Computed values

SevenNet-0 (machine-learned potential) predicts that Cu2PtNi (P3m1) has a formation energy of 0.00 eV/atom. PBE gives Mg2CdFeO4 (P4/mmm) (remark: doubtful: it includes the strain energy of another functional's geometry) a formation energy of -1.20 eV/atom. MACE-MPA-0 (machine-learned potential) gives CrB2 (P6_3/mmc) a formation energy of -0.40 eV/atom. Experimentally, CrB2 (C32, hexagonal, P6/mmm) has a formation enthalpy of -31 kcal/mol. AM05 gives CdHgZnSe3 (Imm2) (remark: doubtful: it includes the strain energy of another functional's geometry) a formation energy of -0.47 eV/atom. PBE gives Pb2ZrSnO6 (Amm2) (remark: doubtful: it includes the strain energy of another functional's geometry) a formation energy of -1.88 eV/atom. PBE predicts that Sn2SSe (R-3m) (R-3m-ordered, unlike-pair fraction 38%) has a formation energy of -0.43 eV/atom. PET-OMat-S (machine-learned potential) gives Co4VZrSi4 (C2/m) a formation energy of -0.58 eV/atom. r²SCAN gives BaPbHf2O6 (Pmm2) a formation energy of -3.29 eV/atom. PET-OMat-S (machine-learned potential) gives Sb6TeSe5 (P3m1) (remark: doubtful: it includes the strain energy of another functional's geometry) a formation energy of -0.17 eV/atom. PBE predicts that ZrTaC2 (P4/mmm) has a formation energy of -0.83 eV/atom. MACE-MPA-0 (machine-learned potential) gives Na2Hg2CS (P-6m2) (remark: doubtful: it relaxed to a cell whose proportions differ from the given one's by over 8%) a formation energy of 0.40 eV/atom. r²SCAN gives Ta2CN (C2/m) a formation energy of -0.90 eV/atom. rev-vdW-DF2 gives PtBrCl (Cc) a formation energy of -0.38 eV/atom. PBE predicts that HfZrN2 (Pmmn) has a formation energy of -1.66 eV/atom. PBEsol predicts that SnSiC2 (P3m1) has a formation energy of 0.95 eV/atom. PBE predicts that Pb2NiSe2Te (P3m1) (remark: doubtful: it includes the strain energy of another functional's geometry) has a formation energy of -0.25 eV/atom. r²SCAN predicts that Bi2ScAlO6 (P4/mmm) has a formation energy of -2.17 eV/atom. revPBE predicts that demicheleite-(Cl) (BiSCl) (remark: doubtful: it includes the strain energy of another functional's geometry) has a formation energy of -0.56 eV/atom. As measured, it has a formation enthalpy of -208 kJ/mol, or -0.717 eV per atom (give or take 0.023, at 298 K, from decomposition pressures). PBE+D3(BJ) predicts that InGa3Te4 (P3m1) has a formation energy of -0.28 eV/atom. r²SCAN gives In6AlP4As3 (R3m) (remark: doubtful: it includes the strain energy of another functional's geometry) a formation energy of -0.40 eV/atom. PET-MAD-S 1.6+D3(BJ) (machine-learned potential) predicts that TaNbBi2 (Imm2) has a formation energy of 0.32 eV/atom. LDA gives GeAs2S2Te2 (I-4m2) (remark: doubtful: it includes the strain energy of another functional's geometry) a formation energy of 0.03 eV/atom. PBE predicts that HgLi3 (I4/mmm) has a formation energy of -0.29 eV/atom. r²SCAN predicts that CuIn5O8 (F-43m) has a formation energy of -1.62 eV/atom.